At the r2SCAN level, tetragonal CGd4N4Th [No. 139] shows a volume of 16.2 Å³ per atom.

At the r2SCAN level, orthorhombic AlGdPd [No. 62] shows a volume of 20.1 Å³ per atom.

According to r2SCAN, trigonal BiO6RuTc [No. 149] has a volume of 12.8 Å³ per atom.

According to PBE, orthorhombic BaCuS3Sc [No. 63] has a volume of 21.6 Å³ per atom.

According to r2SCAN, cubic TaTc3 [No. 221] (treated as non-magnetic) has a volume of 15.2 Å³ per atom.

According to r2SCAN, Ba2EuNbO6 [C2/m] has a volume of 15.5 Å³ per atom.

According to r²SCAN+U, tetragonal BaMn3O4 [No. 121] has a volume of 14.9 Å³ per atom.

As measured, K3SbS4 (Cmc21) has a volume of 29.12 Å³/atom (diffraction). According to PBE, cubic potassium thioantimonate [No. 217] has a volume of 30.4 Å³ per atom.

At the r2SCAN level, tetragonal Ga2InOs [No. 136] shows a volume of 19.2 Å³ per atom.

At the PBE level, monoclinic Ni2Os3W [No. 11] (treated as non-magnetic) shows a volume of 13.5 Å³ per atom.

When Ba2PCl (R-3m) is measured, the volume is 35.15 Å³/atom (diffraction). At the r²SCAN+rVV10 level, Ba2PCl [R-3m] shows a volume of 34.8 Å³ per atom.

According to BEEF-vdW, orthorhombic Be2N2Zn [No. 71] has a volume of 9.2 Å³ per atom.

According to r²SCAN+U, monoclinic Cu2FeO4V [No. 10] has a volume of 11.3 Å³ per atom.

According to r2SCAN, monoclinic Cl4Sc2Zr [No. 12] has a volume of 24.8 Å³ per atom.

In the lab, Pt3Zr (Pm-3m) shows a volume of 15.88 Å³/atom (diffraction). At the PBE level, L12 Pt3Zr shows a volume of 16.6 Å³ per atom.

At the r²SCAN+U+rVV10 level, tetragonal Cl6CoPdRb2 [No. 123] shows a volume of 23.8 Å³ per atom.

At the r2SCAN level, YCu2Be3 [P6/mmm] shows a volume of 12.8 Å³ per atom.

At the r2SCAN level, tetragonal InKSn2 [No. 122] shows a volume of 32.4 Å³ per atom.

At the r²SCAN+rVV10 level, trigonal Mg4O18Rb3Sb5 [No. 150] shows a volume of 16.4 Å³ per atom.

At the r2SCAN level, orthorhombic BLiO5Zn3 [No. 20] shows a volume of 9.9 Å³ per atom.

At the r²SCAN+D4 level, triclinic Cl3H11Si4 [No. 1] shows a volume of 16.3 Å³ per atom.

According to r²SCAN+rVV10, orthorhombic As3Ge3K [No. 62] has a volume of 25.3 Å³ per atom.

When MoF3 (Pm-3m) is measured, the volume is 14.81 Å³/atom (diffraction). According to r²SCAN+U, cubic molybdenum trifluoride [No. 221] has a volume of 17.4 Å³ per atom.

At the r²SCAN+D4 level, Ag2BiTeI3 [Amm2] shows a volume of 35.2 Å³ per atom.